Simulation summary

formula; space group; case; method; remark; result; experimental value
orthorhombic TaW3; No. 71; -; EAM (force field); without LO-TO splitting; highest phonon wavenumber at q = 0 (without LO–TO splitting) 219 cm^-1; -
HfZrTiSe6; P312; at 1.5 GPa; r2SCAN+SOC; -; density of electronic states g(E) within roughly 0.2 eV on either side of the Fermi level 0.096 states/eV per atom; -
trigonal ZrAs2O6F2; No. 164; -; r2SCAN+D3(BJ); -; conduction-band effective mass 0.66 m_0; -
orthorhombic CsAg2F3; No. 71; -; PBEsol; -; enthalpy of formation -1.46 eV/atom; -
cubic SrPdAg4; No. 216; -; vdW-DF2; -; mean atomic volume 22.9 Å^3/atom; -
orthorhombic Cu2In; No. 63; -; r2SCAN+SOC; -; mean atomic volume 15.0 Å^3/atom; -
triclinic Y4Sc2WO12; No. 1; -; HSE06; -; "max. Γ phonon freq. (computed cell) 834.8 cm^-1; mixing energy relative to Sc6WO12 and Y6WO12 in the R-3 structure 10.81 meV atom⁻¹"; -
orthorhombic AlGa2N3; No. 44; -; r2SCAN; -; "volumetric mass density 5.207 g/cm³; mean distance to the closest neighbouring atom 1.907 Å; lattice parameter a 3.154 Å; b lattice parameter 9.462 Å; lattice parameter c 4.455 Å; mean distance d_avg of the 4 nearest atoms from the Ga site 1.952 Å"; -
AuIn2SbTe2; I-4m2; -; PBEsol; -; compression modulus 47 GPa; -
ScAu5Si; P4/mmm; -; r2SCAN; -; mean atomic volume 18.1 Å^3/atom; -
wurtzite BeS; No. 186; -; optB86b-vdW; -; mean atomic volume 14.4 Å^3/atom; -
orthorhombic GeSiO4; No. 65; pressurized to 3 GPa; LDA; -; theoretical smallest direct gap 3.101 eV; -
B1 AlN; -; -3.6% biaxial strain parallel to (001), zero out-of-plane strain; r2SCAN; without LO-TO splitting; highest phonon wavenumber at q = 0 (without LO–TO splitting) 614 cm^-1; AlN (F-43m): highest zone-centre phonon = 646 cm⁻¹ (film, infrared spectroscopic ellipsometry)
tetragonal Ir5Co3; No. 123; -; r2SCAN; -; "volumetric mass density 18.09 g/cm³; mean distance to the closest neighbouring atom 2.603 Å; lattice parameter a 2.681 Å; lattice parameter c 14.54 Å; mean distance d_avg of the 12 nearest atoms from the Co site 2.629 Å"; -
BaSrCa2O2S2; P3m1; -; r2SCAN; -; static ε_r 9.2; -
triclinic AsOF; No. 2; pressurized to 2 GPa; rVV10; -; mean atomic volume 14.2 Å^3/atom; -
triclinic TaTiW8; No. 2; -; HSE06; -; theoretical band gap E_g 0.00 eV; -
trigonal MgCd3Hg2Te6; No. 156; -; AM05; doubtful: the gap is so narrow that the bands may be crossed or inverted; theoretical band gap E_g 0.10 eV; -
tetragonal ScGa2AlN4; No. 82; -; PBEsol; -; "lowest zone-center optical phonon frequency (negative if imaginary) 201.2 cm^-1; mean high-frequency relative permittivity 5.969; static refractive index n(0) averaged over directions 2.443; linear birefringence (e-ray index minus o-ray index) 0.008"; -
monoclinic Lu2HfZrN2O4; No. 5; -; r2SCAN+D3(BJ); -; enthalpy of formation -3.05 eV/atom; -
RhAg2Ga; P4/mmm; -; PET-MAD-S 1.6 (machine-learned potential); -; "elastic constant C44 61.23 GPa; Voigt-Reuss-Hill Poisson ratio ν_VRH 0.323; longitudinal sound velocity v_l (polycrystalline) 4.344 km/s; polycrystalline shear wave velocity 2.219 km/s; Debye temperature from elastic constants 296.6 K"; -
tetragonal WMoSn; No. 139; pressurized to 1.5 GPa; PBEsol; -; mean atomic volume 18.2 Å^3/atom; -
monoclinic TaNbMo2; No. 12; -; AM05; -; "density of electronic states g(E) within roughly 0.2 eV on either side of the Fermi level 0.669 states/eV per atom; avg. Fermi velocity v_F 6.736 10⁵ m/s"; -
tetragonal Rb2CdF2I2; No. 139; ε_biax = -1% in the (001) plane; SOGGA; -; static ε_r 7.3; -
tetragonal Ba2Sc2O5; No. 123; -; HSE06; -; "lattice parameter a 4.132 Å; lattice parameter c 8.231 Å; volumetric mass density 5.253 g/cm³; mean distance to the closest neighbouring atom 2.215 Å; smallest first-neighbour distance of barium 2.751 Å; distance from Ba to its farthest first-shell neighbor 3.091 Å"; -
tetragonal AgAlSe2; No. 115; ε_biax = -1.2% in the (001) plane; MACE-MPA-0+D3(BJ) (machine-learned potential); -; "elastic strain energy 1.219 meV atom⁻¹; average in-plane stress (tensile positive) -0.678 GPa"; -
Sc3CoPd2; P4/mmm; -; PBEsol; -; "lattice parameter a 3.154 Å; lattice parameter c 9.930 Å; volumetric mass density 6.836 g/cm³; mean distance to the closest neighbouring atom 2.749 Å"; -
rhombohedral Cs3PS3; No. 160; -; r2SCAN+D4; -; theoretical smallest direct gap 2.851 eV; -
rhombohedral MgSnBr6; No. 148; ε_biax = -1.5% in the (0001) plane; PBEsol; -; mean atomic volume 27.5 Å^3/atom; -
cubic Cu3AsS4; No. 215; uniaxial strain ε = -2% along [110]; HISS; -; "elastic strain energy 2.256 meV atom⁻¹; uniaxial stress (tension positive) -1.989 GPa"; -
tetragonal AgBS2; No. 122; -; PET-OMat-S+D3(BJ) (machine-learned potential); -; mean atomic volume 15.7 Å^3/atom; -
trigonal CrTiSiC3; No. 156; -; HISS; doubtful; theoretical band gap E_g 0.58 eV; -